DFT results

In experiments on NaI (Fm-3m), the refractive index is 1.774 (powder, at 589 nm, grain immersion in white light). At the r2SCAN+rVV10 with independent particles and r2SCAN+rVV10's gap, at long wavelengths level, B1 NaI (geometry optimized at the r²SCAN+rVV10 level) shows a n of 1.87 and a birefringence magnitude of 0.000.

According to revPBE+D3, monoclinic Bi$_4$O$_3$(BO$_3$)$_2$ (P2$_1$/c) (remark: of the electrons alone, at long wavelengths) has a n of 2.34 and a birefringence magnitude of 0.0450.

At the B3LYP level, zincochromite (ZnCr$_2$O$_4$) (remark: of the electrons alone, at long wavelengths) shows a n of 2.11 and a birefringence magnitude of 0.000.

When KZnF3 (Pm-3m) is measured, the refractive index is 1.53 (at 589 nm). At the r2SCAN level, perovskite KZnF3 (Pm-3m) (on the r2SCAN+rVV10 structure) (remark: of the electrons alone, at long wavelengths) shows a n of 1.51 and a birefringence magnitude of 0.000.

In the lab, SrSe (Fm-3m) shows a refractive index of 2.22 (at 589 nm). According to revPBE, rock-salt SrSe (remark: of the electrons alone, at long wavelengths) has a n of 2.24 and a birefringence magnitude of 0.000.

At the HSE06+D3 level, monoclinic Zn$_2$Te$_3$O$_8$ (C2/c) (remark: of the electrons alone, at long wavelengths) shows a n of 1.97 and a birefringence magnitude of 0.229.

Measurements on CsCl (Pm-3m) find a refractive index of 1.64 (cubic, single crystal, at 589 nm, 298 K). According to PBEsol, alpha-CsCl (Pm-3m) (remark: of the electrons alone, at long wavelengths) has a n of 1.73 and a birefringence magnitude of 0.000.

When Be3Al2Si6O18 (P6/mcc) is measured, the refractive index is 1.57 (beryl, at 589 nm, single value listed) and the size of the birefringence is 0.006 (beryl, at 589 nm, uniaxial negative). According to LDA, Be$_3$Al$_2$Si$_6$O$_{18}$ beryl (remark: of the electrons alone, at long wavelengths) has a n of 1.59 and a birefringence magnitude of 0.000623.

In the lab, CaMgSi2O6 (C2/c) shows a refractive index of 1.67 (diopside, at 589 nm, single value) and a size of the birefringence of 0.029 (diopside, single crystal, natural gem material). According to revPBE, diopside (CaMgSi2O6) (C2/c) (remark: of the electrons alone, at long wavelengths) has a n of 1.72 and a birefringence magnitude of 0.0419.

According to PBE+D3, layered perovskite Nd$_2$Ti$_2$O$_7$ (remark: of the electrons alone, at long wavelengths) has a n of 2.35 and a birefringence magnitude of 0.118.

According to revPBE+D3, monoclinic CaCuP$_2$O$_7$ (P2$_1$/c) (remark: of the electrons alone, at long wavelengths) has a n of 1.89 and a birefringence magnitude of 0.202.